When orthorhombic ZrSi2C3 in No. 44 ([010] axis strained uniaxially by +3%) is calculated with AM05, the cell volume per atom is 12.1 A^3/atom.

We ran GGA-PBEsol on YLuPBiO8 in I-4m2 (remark: doubtful) and found that its relative permittivity εr (electronic contribution, averaged over directions) is 4.466 and its long-wavelength refractive index n∞ averaged over polarisation directions is 2.113.

We ran PET-OMAD-S (machine-learned potential) on Ga2Te5 in I4/m and found that its formation energy is -0.22 eV/atom.

When tetragonal Ca2AuIn in No. 123 is calculated with GGA-PBEsol, the formation energy is -0.62 eV/atom.

When monoclinic strontium carbonate in No. 12 is calculated with SevenNet-0 (machine-learned potential), the E − E(R3m) is 4.14 meV atom⁻¹.

When tetragonal CaPd3B in No. 99 is calculated with GGA-PBEsol, the cell volume per atom is 15.2 A^3/atom.

When rhombohedral RbLaO2 in No. 160 is calculated with revTPSS, the formation energy is -2.58 eV/atom.

We ran HSE on tetragonal Sc2CoAg in No. 123 and found that its cell volume per atom is 18.4 A^3/atom.

We ran GGA-PBEsol on orthorhombic AlB3P2Bi2 in No. 35 and found that its computed Eg is 0.00 eV.

We ran AM05 on cubic RhPdAs in No. 216 (using the RhNiAs cell parameters) and found that its computed Eg is 0.00 eV.

We ran HSE on tetragonal NaAgPo in No. 129 and found that its cell volume per atom is 27.7 A^3/atom.

We ran CHGNet 0.3.0 (machine-learned potential) on tetragonal MgB2GeN4 in No. 121 (pressurized to 16 GPa) and found that its cell volume per atom is 8.1 A^3/atom.

We ran GGA-PBEsol on orthorhombic AlBP2 in No. 31 ([001] axis strained uniaxially by +1.6%) and found that its energy relative to the unstrained structure is 2.510 meV atom⁻¹ and its axial stress under uniaxial loading (tensile positive) is 3.260 GPa.

When trigonal CdMg3SeTe3 in No. 156 is calculated with PET-MAD-S 1.6 (machine-learned potential), the lowest q = 0 optical phonon frequency ν_opt (minus sign if imaginary) is 22.19 cm⁻¹.

We ran r²SCAN on rhombohedral Nb2IrCo3 in No. 166 (using the Zr2IrCo3 cell parameters) and found that its mean nearest-neighbour (NN) spacing is 2.592 Å and its Nb-site bond length averaged over the 16 nearest neighbours is 2.932 Å.

We ran PET-OMat-S (machine-learned potential) on B20 RuGe in P213 (-3% uniaxial strain along [001], other dimensions held) and found that its energy relative to the unstrained structure is 10.21 meV atom⁻¹ and its axial stress under uniaxial loading (tensile positive) is -7.915 GPa.

We ran GGA-PBEsol on orthorhombic TaNbNi in No. 46 and found that its lowest q = 0 optical phonon frequency ν_opt (minus sign if imaginary) is 81.22 cm⁻¹, its electron-phonon coupling strength λ is 0.740 and its average distance an electron travels between collisions at room temperature is 1.805 nm.

We ran r²SCAN on orthorhombic Ta2NbCN2 in No. 44 and found that its electron-phonon resistivity at 300 K is 27.8 μΩ·cm.

When tetragonal Na2LiSbS4 in No. 111 is calculated with r²SCAN+rVV10, the cell volume per atom is 35.5 A^3/atom.

Measurements on SrTiO3 (cubic perovskite, Pm-3m) find a smallest direct gap of 3.75 eV (Γ-Γ). When rhombohedral strontium titanium trioxide in No. 148 is calculated with HSE, the computed minimum direct band gap is 5.415 eV.

We ran r²SCAN on rhombohedral CdBi2HfO6 in No. 146 and found that its average electron effective mass is 0.81 m_0.

Experiment gives NbC (Fm-3m) a volume of 11.16 Å³/atom (diffraction). We ran GGA-PBEsol on rock-salt columbium carbide and found that its cell volume per atom is 11.0 A^3/atom.

We ran vdW-DF-cx on trigonal TiSn2S3Se3 in No. 156 (remark: doubtful: it includes the strain energy of another functional's geometry) and found that its formation energy is -0.71 eV/atom.

When monoclinic K3GeSe3 in No. 12 (-2.4% equibiaxial strain in (010)) is calculated with GGA-PBEsol (remark: without LO-TO splitting), the top zone-centre optical mode is 297 cm⁻¹.

We ran HSE on tetragonal ZrCu5P in No. 123 (using the ZrIr5P cell parameters) and found that its average DOS within approximately ±0.2 eV of the Fermi level is 0.547 states/eV per atom.

We ran PBEsol+D3(BJ) on monoclinic InB3P2As2 in No. 8 (remark: doubtful: it includes the strain energy of another functional's geometry) and found that its formation energy is 0.03 eV/atom.

As measured, unstrained BeO (P63mc) has a band gap of 10.6 eV. When alpha-beryllium monoxide (+0.75% equibiaxial strain in (11-20)) is calculated with PBE0, the computed minimum direct band gap is 10.15 eV.

We ran r²SCAN on Sn3SiGe4 in Cm (-1.5% uniaxial strain along [001]) and found that its cell volume per atom is 26.8 A^3/atom.

We ran GGA-PBEsol on In3Al2AsSb4 in R3m (on the lattice of In3Ga2AsSb4) and found that its lowest q = 0 optical phonon frequency ν_opt (minus sign if imaginary) is 27.19 cm⁻¹.

When tetragonal ZrInZn2 in No. 119 is calculated with SCAN, the cell volume per atom is 18.4 A^3/atom.

When Cd6S2Te3Se in Cm is calculated with r²SCAN (remark: without LO-TO splitting), the top zone-centre optical mode is 264 cm⁻¹.

When monoclinic K4H2ClBr in No. 10 (pressurized to 8 GPa) is calculated with GGA-PBEsol (remark: without LO-TO splitting), the top zone-centre optical mode is 889 cm⁻¹.